How well do first-principles methods describe TlC4N4H2 (C2/c)?

Volume
- calculated, r2SCAN+rVV10: 11.98 Å³/atom
- calculated, r²SCAN: 12.76 Å³/atom
- measured: 12.35 Å³/atom (100 K, diffraction)